tetragonal Pt9Mn2Sc (space group P4/mmm, tetragonal) by r2SCAN => mean atomic volume 15.2 Å³/atom
rhombohedral Sn2CaAs2 (space group R-3m, rhombohedral) by r2SCAN+rVV10 => mean atomic volume 25.9 Å³/atom
tetragonal Ga3Mn2 (space group P4/m, tetragonal) by r2SCAN => mean atomic volume 14.4 Å³/atom
Zr4CO (space group Pnc2) by r2SCAN => mean atomic volume 16.4 Å³/atom
cubic MgO (space group Fm-3m, cubic) by r2SCAN => mean atomic volume 9.2 Å³/atom; vs experiment: volume 9.34 Å³/atom (diffraction)
hexagonal ZnLiSb (space group P63mc, hexagonal) by HSE06+D3 => mean atomic volume 19.0 Å³/atom
tetragonal MgAg2GeSe4 (space group I-4, tetragonal) by r2SCAN+rVV10 => mean atomic volume 25.4 Å³/atom
orthorhombic HfGeTe4 (space group Cmc21, orthorhombic) by HSE06+D3 => mean atomic volume 27.2 Å³/atom; vs experiment: volume 29.03 Å³/atom (290 K, diffraction)
monoclinic CoU2Ge2 (space group C2/m, monoclinic) by r2SCAN => mean atomic volume 19.4 Å³/atom
alpha-quartz-type BPO4 by r2SCAN+rVV10 => mean atomic volume 9.4 Å³/atom; vs experiment: volume 9.48 Å³/atom (diffraction)
Tl2Mn2O7 (space group Fd-3m) by r2SCAN => mean atomic volume 11.0 Å³/atom
NaGdTiO4 (space group Pbcm) by r2SCAN+U => mean atomic volume 12.7 Å³/atom
tetragonal VHf2Te2 (space group I4/mmm, tetragonal), no spin by r2SCAN+rVV10 => mean atomic volume 23.1 Å³/atom
trigonal MoSe11F72 (space group P-3, trigonal) by optB86b-vdW => mean atomic volume 14.0 Å³/atom
CuHg2GaSe4 (space group I-4), no spin by r2SCAN => mean atomic volume 25.4 Å³/atom
MgNi2O4 (space group I41/amd) by r2SCAN+U => mean atomic volume 10.0 Å³/atom